Calculated properties

PBE predicts that SnSiGe2O8 (space group P2/m) has a lattice parameter a of 4.475 Å, a cell length b of 2.943 Å, a unit-cell parameter c of 9.088 Å, a density of 5.827 g/cm³, an average nearest-neighbor distance of 1.884 Å and a conventional-cell β of 90.24 °.
PBEsol gives GaAl3O6 (space group R-3) a lattice parameter a of 4.849 Å, a unit-cell parameter c of 13.91 Å, a density of 4.338 g/cm³ and an average nearest-neighbor distance of 1.866 Å.
rVV10 predicts that TiFeTe4 (space group P2/m) (-1% biaxial strain in the (100) plane) has a lattice parameter a of 6.467 Å, a cell length b of 3.805 Å, a unit-cell parameter c of 6.388 Å, a density of 6.488 g/cm³, an average nearest-neighbor distance of 2.680 Å and a shortest Fe–neighbor distance in the first coordination shell of 2.642 Å.
PBE gives zirconium titanate (space group Pmn2_1) (+2% uniaxial deformation along [100]) a lattice parameter a of 4.008 Å, a cell length b of 6.310 Å, a unit-cell parameter c of 9.198 Å, a density of 2.899 g/cm³, an average nearest-neighbor distance of 1.900 Å and a shortest Zr–neighbor distance in the first coordination shell of 1.979 Å. When unstrained ZrTiO4 (orthorhombic, Pbcn) is measured, the density is 5.15 g/cm³ (theoretical density from unit cell).
PBEsol predicts that Bi3Se2S (space group P-3m1) has a lattice parameter a of 4.513 Å, a unit-cell parameter c of 8.836 Å, a density of 8.703 g/cm³ and an average nearest-neighbor distance of 2.966 Å.
rev-vdW-DF2 gives β-SnF2 (space group P212121) a lattice parameter a of 4.674 Å, a cell length b of 5.381 Å, a unit-cell parameter c of 8.240 Å, a density of 5.022 g/cm³, an average nearest-neighbor distance of 2.147 Å and a shortest Sn–neighbor distance in the first coordination shell of 2.141 Å. When it is measured, a = 4.989, b = 5.139, c = 8.478 Å (diffraction, on the paper's own axes). When SnF2 (monoclinic, C2/c) is measured, the density is 4.8749 g/cm³ (single crystal, 293 K, buoyancy).
PBE gives HfTiC2 (space group R-3m) a lattice parameter a of 3.188 Å, a unit-cell parameter c of 15.54 Å, a density of 9.123 g/cm³ and an average nearest-neighbor distance of 2.232 Å.
PBEsol gives Ni5Pt3CoFe3 (space group Pmm2) a lattice parameter a of 3.610 Å, a cell length b of 3.613 Å, a unit-cell parameter c of 10.95 Å, a density of 12.85 g/cm³, an average nearest-neighbor distance of 2.554 Å and a shortest Fe–neighbor distance in the first coordination shell of 2.554 Å.
PBE predicts that Ni5Fe3 (space group Pmm2) ((001) plane strained biaxially by +1%) has a lattice parameter a of 2.533 Å, a cell length b of 7.123 Å, a unit-cell parameter c of 5.034 Å, a density of 8.427 g/cm³, an average nearest-neighbor distance of 2.488 Å and a shortest Ni–neighbor distance in the first coordination shell of 2.467 Å.
PBEsol gives Al4Bi2O9 (space group Pbam) ((001) plane strained biaxially by -1%) a lattice parameter a of 7.614 Å, a cell length b of 8.068 Å, a unit-cell parameter c of 5.741 Å, a density of 6.308 g/cm³, an average nearest-neighbor distance of 1.855 Å and a shortest O–neighbor distance in the first coordination shell of 1.742 Å. In the lab, Al4Bi2O9 (Pbam) shows a = 7.713, b = 8.114, c = 5.691 Å (diffraction, on the paper's own axes). In the lab, unstrained Al4Bi2O9 (Pbam) shows a density of 6220 kg/m³.
PBEsol predicts that In2PSb (space group P-4m2) has a lattice parameter a of 4.379 Å, a unit-cell parameter c of 6.215 Å, a density of 5.328 g/cm³, an average nearest-neighbor distance of 2.642 Å, a shortest P–neighbor distance in the first coordination shell of 2.597 Å and a longest P bond length in the first coordination shell of 2.597 Å.
PBE predicts that Ba2ZrVS6 (space group P-3m1) (-0.75% biaxial strain in the (11-20) plane) has a lattice parameter a of 6.835 Å, a unit-cell parameter c of 5.868 Å, a density of 4.235 g/cm³, an average nearest-neighbor distance of 2.606 Å, a shortest S–neighbor distance in the first coordination shell of 2.401 Å and a longest S bond length in the first coordination shell of 2.539 Å.